Calculated properties

optB88-vdW run on Al3Cu2Sr in Cmcm, neutral B_{i} center, 24-atom cell finished: density of states within about 0.4 eV of the Fermi energy = 0.326 states/eV per atom
r2SCAN run on NiPd2 in Immm, (001) face, 12.2 Å film finished: average nearest-neighbour interatomic distance = 2.621 Å, film thickness measured between the outermost atomic centers = 10.88 Å, minimum interatomic distance = 2.612 Å
HSE06 run on As2IrLa in R-3m (remark: doubtful: it includes the strain energy of another functional's geometry) finished: E_form = -1.15 eV/atom
PBEsol run on chromium gallium carbide MAX phase finished: unit-cell edge length a = 2.831 Å, cell length c = 12.38 Å [observed: a = 2.88, c = 12.61 Å]
r2SCAN+D3(BJ) run on As2Cu4Sr in P42/mnm, Ag_{Cu} center, 1 in 16 finished: energy of substitution = 0.14 eV
r2SCAN run on NbCu2 in P63/mmc, (10-10) surface, 8.4 Å film finished: specific surface energy = 2.05 J/m²
PBEsol run on CoFeTiV in F-43m, (110) face, 8.2 Å film finished: specific surface energy = 2.33 J/m²
N12 run on La3Sb in Pm-3m, neutral N_{i} center, 32-atom cell, Sb-rich (remark: doubtful: it includes the strain energy of another functional's geometry) finished: E_form = -2.08 eV